compound & symmetry & case & method & remark & result & experimental value \\
\hline
Pb2CdI6 & P-31m & -2.25% biaxial strain in the (0001) plane & DFT-LDA & without LO-TO splitting & highest phonon wavenumber at q = 0 (without LO–TO splitting) 134 cm-1 & - \\
K2NaSc3Se6 & Cm & - & vdW-DF3-opt2 & doubtful & direction-averaged hole mass m_h (harmonic mean) 0.450 m0 & - \\
AlGaP2 & R3m & - & N12 & - & cell volume per atom 19.8 Å3/atom & - \\
MoTa8W3 & Immm & under an applied pressure of 8 GPa & r2SCAN+SOC & - & calculated band-gap energy 0.00 eV & - \\
AuBiOSe & P4/nmm & at the lattice parameters of AgBiOSe & HSE06+D3(BJ) & - & calculated lowest direct bandgap 1.057 eV & - \\
AuO2Sc & R-3m & +2% isotropic strain within the (0001) plane & MACE-MPA-0+D3(BJ) (machine-learned potential) & - & cell volume per atom 14.2 Å3/atom & - \\
MgNbPt2 & P4/mmm & - & HSE & - & bulk modulus B 177 GPa & - \\
BrCl3Sn & Pmn21 & under an applied pressure of 3 GPa & PET-OMat-S+D3(BJ) (machine-learned potential) & - & lowest zone-center optical phonon frequency (negative if imaginary) 40.30 cm-1 & - \\
LaRhAsO & P4/nmm & - & HISS+SOC & - & DOS within ~0.2 eV of E_F 0.357 states/eV per atom & - \\
C4MoSnW2 & P3m1 & - & HSE & - & calculated band-gap energy 0.00 eV & - \\
Pb2SSnTe2 & P3m1 & +1.6% isotropic strain within the (0001) plane & PET-OMat-S (machine-learned potential) & without LO-TO splitting & highest phonon wavenumber at q = 0 (without LO–TO splitting) 165 cm-1 & - \\
AlRh & I41/amd & - & HISS & - & calculated band-gap energy 0.00 eV & - \\
C2NbSe4Ta3 & Cm & - & MACE-MPA-0 (machine-learned potential) & doubtful: it includes the strain energy of another functional's geometry & ΔE_f -0.78 eV atom⁻¹ & - \\
Ge2Si & I-4m2 & sheared by +3% between the [001] and [110] axes & PBEsol+SOC & - & calculated band-gap energy 0.24 eV & - \\
rubidium dibromoiodide & R-3m & - & AFQMC & - & atomisation energy per atom 2.239 eV atom⁻¹ & - \\
Mg4TiAg & P4/mmm & - & DFT-LDA & - & DOS within ~0.2 eV of E_F 0.647 states/eV per atom & - \\
Nb5Sn & Cmmm & - & vdW-DF3-opt1 & doubtful: it includes the strain energy of another functional's geometry & ΔE_f -0.09 eV atom⁻¹ & - \\
KCaBN2 & I-4m2 & - & GGA-PBEsol & - & lowest zone-center optical phonon frequency (negative if imaginary) 97.15 cm-1; relative permittivity ε_r (electronic contribution, averaged over directions) 3.063; mean long-wavelength refractive index 1.750 & - \\
Cd4HgS2Te3 & R3m & - & r²SCAN & - & density 5.850 g/cc; average nearest-neighbor distance 2.664 angstrom; unit cell dimension a 4.447 angstrom; lattice parameter c 54.55 angstrom; average of the 4 shortest interatomic distances from the Cd site 2.713 angstrom & - \\
InNiSc2 & P4/mmm & - & HSE & - & θ_D^el 342.3 K & - \\
Ba3Lu4O9 & R32 & - & HSE & - & calculated band-gap energy 4.70 eV & Ba3Lu4O9 (R3): band gap = 5.64 eV (powder, diffuse reflectance) \\
CaTeO4 & P2/c & on the lattice of CaWO4 & HSE & - & calculated lowest direct bandgap 4.117 eV & - \\
β-hafnium molybdate & C2/c & - & r²SCAN & - & cell volume per atom 12.9 Å3/atom & - \\
AlF6NaSn & P1 & - & HSE & doubtful: it includes the strain energy of another functional's geometry & ΔE_f -3.03 eV atom⁻¹ & - \\
H6IrNaPb & P3m1 & - & RPA@r2SCAN & - & ΔE_f -0.07 eV atom⁻¹ & - \\
Ag2SiSn & P4/mmm & on the lattice of Ag2GaSn & r²SCAN & - & DOS within ~0.2 eV of E_F 0.339 states/eV per atom; direction-averaged Drude plasma frequency 8.554 eV; intraband plasma frequency ω_p (E ∥ ab) 8.988 eV; c-axis Drude plasma frequency 7.613 eV; directionally averaged resistivity–mean free path product 8.948 10⁻¹⁶ Ω m²; in-plane ρ_0 × λ (⊥ c) 8.079 10⁻¹⁶ Ω m² & - \\
Au2BaCaZn & I-4m2 & - & PET-OMAD-S (machine-learned potential) & - & isotropic shear modulus μ (Hill approximation) 12.39 GPa; polycrystalline Young's modulus (Hill) 34.22 GPa; elastic stiffness coefficient c11 58.14 GPa; elastic stiffness coefficient c12 47.28 GPa; elastic stiffness coefficient c13 36.81 GPa; elastic stiffness coefficient c33 72.94 GPa & - \\
AsB3GaSb3 & Pmm2 & - & r²SCAN & - & cell volume per atom 19.2 Å3/atom & - \\
Rb2ZnI3Cl & Immm & - & HSE & - & calculated band-gap energy 2.56 eV & - \\
Be2SSe4TeZn4 & P1 & - & PET-MAD-S 1.6 (machine-learned potential) & - & lowest zone-center optical phonon frequency (negative if imaginary) 66.60 cm-1 & - \\
germanium telluride & Pnma & - & optB88-vdW & doubtful: it includes the strain energy of another functional's geometry & ΔE_f -0.12 eV atom⁻¹ & GeTe (R3m): formation enthalpy = -33.4 kJ/mol (298 K) \\
cubic cesium sodium iron chloride & - & - & PBEsol+SOC & - & net magnetic moment μ 0.50 Bohr magnetons per atom & - \\